First-principles data

When MgNb4Pt5 (#123) is calculated with DFT-r2SCAN, the shear modulus is 115 GPa, the Young's modulus of elasticity is 292 GPa, the Poisson's ratio ν is 0.28, the ρ is 14.2 g/cm^3, the modulus of hydrostatic compression is 217 GPa and the AU is 0.70.
When Nb3VS8 (#166) is calculated with r2SCAN+rVV10, the shear modulus is 23.6 GPa, the Young's modulus of elasticity is 59.5 GPa, the Poisson's ratio ν is 0.26, the ρ is 4.10 g/cm^3, the modulus of hydrostatic compression is 35.6 GPa and the AU is 8.5.
We ran r2SCAN+U on La2CrO5 (#62) and found that its shear modulus is 53.2 GPa, its Young's modulus of elasticity is 138 GPa, its Poisson's ratio ν is 0.30, its ρ is 5.63 g/cm^3, its modulus of hydrostatic compression is 113 GPa and its AU is 0.28.
We ran DFT-r2SCAN on Ba4SrB3N6 (#229) and found that its shear modulus is 28.5 GPa, its Young's modulus of elasticity is 75.8 GPa, its Poisson's ratio ν is 0.33, its ρ is 4.88 g/cm^3, its modulus of hydrostatic compression is 74.7 GPa and its AU is 0.02.
When Sc5PtCu4 (#123) is calculated with DFT-r2SCAN, the shear modulus is 45.4 GPa, the Young's modulus of elasticity is 119 GPa, the Poisson's ratio ν is 0.31, the ρ is 6.54 g/cm^3, the modulus of hydrostatic compression is 104 GPa and the AU is 0.17.
When BaSr3Sb2O (#107) is calculated with r2SCAN+rVV10, the shear modulus is 27.6 GPa, the Young's modulus of elasticity is 68.0 GPa, the Poisson's ratio ν is 0.23, the ρ is 4.96 g/cm^3, the modulus of hydrostatic compression is 41.6 GPa and the AU is 0.26.
We ran DFT-r2SCAN on Co2Pt9Zn (#123) and found that its shear modulus is 89.3 GPa, its Young's modulus of elasticity is 238 GPa, its Poisson's ratio ν is 0.34, its ρ is 18.4 g/cm^3, its modulus of hydrostatic compression is 241 GPa and its AU is 0.32.
We ran DFT-r2SCAN on Ba6Rh2PdAg (#146) and found that its shear modulus is 8.2 GPa, its Young's modulus of elasticity is 22.0 GPa, its Poisson's ratio ν is 0.35, its ρ is 5.23 g/cm^3, its modulus of hydrostatic compression is 23.7 GPa and its AU is 0.23.
We ran r2SCAN+U on Ca3Co2O6 (C2/c) and found that its shear modulus is 68.2 GPa, its Young's modulus of elasticity is 177 GPa, its Poisson's ratio ν is 0.29, its ρ is 4.52 g/cm^3, its modulus of hydrostatic compression is 143 GPa and its AU is 0.54. As measured, Ca3Co2O6 (R-3c) has a bulk modulus of 154 GPa (powder, 295 K, synchrotron XRD in a diamond anvil cell to 32 GPa).
We ran DFT-r2SCAN on AgAlP2O7 (P21/c) and found that its shear modulus is 57.4 GPa, its Young's modulus of elasticity is 147 GPa, its Poisson's ratio ν is 0.28, its ρ is 4.19 g/cm^3, its modulus of hydrostatic compression is 109 GPa and its AU is 0.44.
We ran DFT-r2SCAN on La5ScMg4 (#123) and found that its shear modulus is 19.5 GPa, its Young's modulus of elasticity is 49.1 GPa, its Poisson's ratio ν is 0.26, its ρ is 4.40 g/cm^3, its modulus of hydrostatic compression is 34.4 GPa and its AU is 3.2.
When C5H4O2N2 (#4) is calculated with r2SCAN+rVV10, the shear modulus is 8.8 GPa, the Young's modulus of elasticity is 22.4 GPa, the Poisson's ratio ν is 0.28, the ρ is 1.70 g/cm^3, the modulus of hydrostatic compression is 15.0 GPa and the AU is 9.6.
When Ta2Mo (I4/mmm) is calculated with DFT-r2SCAN, the shear modulus is 57.7 GPa, the Young's modulus of elasticity is 159 GPa, the Poisson's ratio ν is 0.38, the ρ is 14.8 g/cm^3, the modulus of hydrostatic compression is 223 GPa and the AU is 0.97.
We ran DFT-r2SCAN on TaMo4 (#139) and found that its shear modulus is 122 GPa, its Young's modulus of elasticity is 316 GPa, its Poisson's ratio ν is 0.30, its ρ is 11.7 g/cm^3, its modulus of hydrostatic compression is 261 GPa and its AU is 0.23.
We ran DFT-r2SCAN on Fe2Al5 (#194) and found that its shear modulus is 89.2 GPa, its Young's modulus of elasticity is 214 GPa, its Poisson's ratio ν is 0.20, its ρ is 4.20 g/cm^3, its modulus of hydrostatic compression is 119 GPa and its AU is 0.04. Experimentally, Fe2Al5 (orthorhombic, Cmcm) has a density of 4.11 g/cm³.
When 1:2 ordered perovskite Ba3CaNb2O9 is calculated with DFT-r2SCAN, the shear modulus is 78.3 GPa, the Young's modulus of elasticity is 196 GPa, the Poisson's ratio ν is 0.25, the ρ is 5.87 g/cm^3, the modulus of hydrostatic compression is 130 GPa and the AU is 0.06.
When Sc4TiZn5 (P4/mmm) is calculated with DFT-r2SCAN, the shear modulus is 50.7 GPa, the Young's modulus of elasticity is 127 GPa, the Poisson's ratio ν is 0.26, the ρ is 5.16 g/cm^3, the modulus of hydrostatic compression is 87.4 GPa and the AU is 1.8.
We ran r2SCAN+U on MgMn2O4 (#88) and found that its shear modulus is 60.2 GPa, its Young's modulus of elasticity is 161 GPa, its Poisson's ratio ν is 0.33, its ρ is 4.35 g/cm^3, its modulus of hydrostatic compression is 161 GPa and its AU is 1.0. As measured, MgMn2O4 (tetragonal spinel, I41/amd) has a bulk modulus of 155.1 GPa (high-pressure synchrotron powder XRD).
When KGdPdO3 (#12) is calculated with DFT-r2SCAN, the shear modulus is 47.7 GPa, the Young's modulus of elasticity is 121 GPa, the Poisson's ratio ν is 0.27, the ρ is 6.44 g/cm^3, the modulus of hydrostatic compression is 72.8 GPa and the AU is 2.1.
When Sr3Cu2Si4 (#12) is calculated with DFT-r2SCAN, the shear modulus is 44.9 GPa, the Young's modulus of elasticity is 110 GPa, the Poisson's ratio ν is 0.22, the ρ is 4.10 g/cm^3, the modulus of hydrostatic compression is 64.0 GPa and the AU is 0.17.
We ran DFT-r2SCAN on Al9Si2O16(BO3) (#8) and found that its shear modulus is 87.2 GPa, its Young's modulus of elasticity is 224 GPa, its Poisson's ratio ν is 0.28, its ρ is 3.12 g/cm^3, its modulus of hydrostatic compression is 168 GPa and its AU is 0.29.
We ran DFT-r2SCAN on Sr2PdGaN (#11) and found that its shear modulus is 17.3 GPa, its Young's modulus of elasticity is 46.4 GPa, its Poisson's ratio ν is 0.34, its ρ is 5.28 g/cm^3, its modulus of hydrostatic compression is 47.3 GPa and its AU is 0.93.
We ran r2SCAN+rVV10 on Ba2CaSnS4 (P2/m) and found that its shear modulus is 28.5 GPa, its Young's modulus of elasticity is 72.6 GPa, its Poisson's ratio ν is 0.27, its ρ is 4.16 g/cm^3, its modulus of hydrostatic compression is 53.1 GPa and its AU is 1.1.
When Ca3CoNb2O9 (#14) is calculated with r2SCAN+U, the shear modulus is 77.6 GPa, the Young's modulus of elasticity is 200 GPa, the Poisson's ratio ν is 0.29, the ρ is 4.71 g/cm^3, the modulus of hydrostatic compression is 158 GPa and the AU is 0.08.